Computed values

- TaSn [No. 198], (001) face, 8.1 Å thin film: HSE03 calculated band gap 0.00 eV
- ErCoSi2 [No. 63]: HSE06 calculated band gap 0.00 eV
- TaNi [No. 129]: HISS+SOC calculated band gap 0.00 eV
- Na5HCl4 [No. 139]: WC calculated band gap 3.60 eV
- Pb2HgSnTe2Se2 [No. 10]: LDA (remark: doubtful: the cells may differ in a second way, such as a distortion that only some of them made, so their differences needn't come from the stated change) calculated band gap 0.00 eV
- HgZn2Te3 [No. 44], (010) face, 19.7 Å thin film: vdW-DF3-opt2 calculated band gap 0.66 eV
- KCaBiI6 [P312], (11-20) surface, 7.9 Å film: HSE06 calculated band gap 3.14 eV
- Sc5Ru4Au [No. 123], (110) face, 4.5 Å thin film: LDA calculated band gap 0.00 eV
- Ti4CoAg [No. 123], (101) face, 11.3 Å thin film: r2SCAN calculated band gap 0.00 eV
- Ti2ZnAl3, (100) film, about 8 Å thick (on the ordered crystal's own axes): TM calculated band gap 0.00 eV
- gamma-caesium lead triiodide, (010) face, 9.5 Å thin film: HSE12 calculated band gap 3.84 eV
- CsRb4Br5 [No. 139], (100) face, 9.8 Å thin film: PBEsol calculated band gap 3.81 eV
- CaMg2AsSb [No. 156], (11-20) face, 6.7 Å thin film: LDA calculated band gap 0.77 eV
- HfSi2 [P6222], (11-20) surface, 10.6 Å film: HSE06 calculated band gap 0.00 eV; vs experiment: bulk HfSi2 (Cmcm): band gap 0 eV (metallic, no gap)
- Ba2CdTeO6 [Fm-3m]: HSE06 calculated band gap 2.96 eV; vs experiment: Ba2CdTeO6 (I4/m): band gap 3.3 eV (powder, diffuse reflectance)
- CoPdHf3Si4 [No. 8]: rMS-RPBEl calculated band gap 0.00 eV
- Pt2Ag [No. 11], (001) face, 8.3 Å thin film: r²SCAN+SOC calculated band gap 0.00 eV
- Na3H2I, (100)-cut slab, ca. 9 Å thick, in the ordered crystal's own setting, outermost Na sites occupied by Ag: PBEsol+D3(BJ) calculated band gap 1.89 eV
- WMoSiGe3 [No. 8], (010) face, 6.5 Å thin film: r2SCAN calculated band gap 0.00 eV
- Sc8Sn3GeN2 [No. 38]: HSE03 calculated band gap 0.00 eV
- Ti2WSeTe5 [No. 8]: HSE06 calculated band gap 0.00 eV
- Al2InGa5As7Sb [Pm]: vdW-DF calculated band gap 0.00 eV
- Ca8Rh [No. 225], (111) face, 6.4 Å thin film: HISS calculated band gap 0.00 eV
- SrMgPd2 [R-3m], (11-20) surface, 4.5 Å film: HSE03 calculated band gap 0.00 eV
- Au4Sn2Bi3 [C2/m], (010) surface, 6.3 Å film: PBEsol calculated band gap 0.00 eV
- RbCl3 [P-1], (100) surface, 5.5 Å film: HSE12s calculated band gap 4.06 eV
- HfZrC [P3m1], (11-20) surface, 8.2 Å film: HISS calculated band gap 0.00 eV
- LaCu3Ge2 [P63/mmc], (10-10) surface, 3.5 Å film: HSE06 calculated band gap 0.00 eV
- elpasolite K2NaCrF6, (110) face, 11.7 Å thin film: LDA calculated band gap 1.45 eV
- Hf10Ga6C [No. 162]: HSE06 calculated band gap 0.00 eV
- Mn2As2O7 [C2/m]: HSE06 (remark: not the ground state) calculated band gap 2.87 eV
- Lu4S5O3 [No. 8]: HSE06 calculated band gap 3.38 eV